{"compound": "BaMgHg2Al2", "space_group": "P-3m1", "system": "at the lattice parameters of BaMgAu2Al2", "method": "PET-MAD-S 1.6 (machine-learned potential)", "remark": "without LO-TO splitting", "top zone-centre optical mode [cm-1]": 296}
{"compound": "BaAl2Te4", "space_group": "P4/nbm", "method": "HSE06", "a [Å]": 8.627, "cell length c [Å]": 6.723, "density [g/cm3]": 4.657, "average nearest-neighbor distance [Å]": 2.773, "mean bond length at the Al site for 4-fold coordination [Å]": 2.631, "measured": "a = 8.516, c = 6.713 Å (diffraction)"}
{"compound": "HgCPN", "space_group": "P2_1/m", "method": "PET-OMat-S (machine-learned potential)", "remark": "doubtful: it includes the strain energy of another functional's geometry", "enthalpy of formation [eV atom⁻¹]": 0.3}
{"compound": "AlW2Mo5", "space_group": "I4/mmm", "method": "r²SCAN", "frequency of the lowest Γ-point optical mode (negative values denote imaginary frequencies) [cm-1]": 143.7}
{"compound": "GaSb3SeTe5", "space_group": "Pm", "method": "r2SCAN+SOC", "remark": "doubtful: it includes the strain energy of another functional's geometry", "enthalpy of formation [eV atom⁻¹]": -0.2}
{"compound": "MgTe", "space_group": "F-43m", "method": "LDA", "average volume per atom [Å³ per atom]": 33, "measured": "MgTe (P63mc): volume 32.42 Å³/atom (diffraction)"}
{"compound": "V2Rh3", "space_group": "Immm", "system": "at p = 4 GPa", "method": "r²SCAN", "average volume per atom [Å³ per atom]": 13}
{"compound": "PrRuSi", "space_group": "P4/nmm", "system": "at the lattice parameters of PrCoSi", "method": "MS-B86bl", "remark": "4f moments left out", "near-Fermi-level density of states (DOS, window half-width ≈ 0.2 eV) [states/eV per atom]": 0.755, "largest atomic spin magnetic moment [μ_B]": 0.000, "measured": "unstrained PrRuSi (P4/nmm): ordered moment 2.67 μB (for Pr, neutron diffraction)"}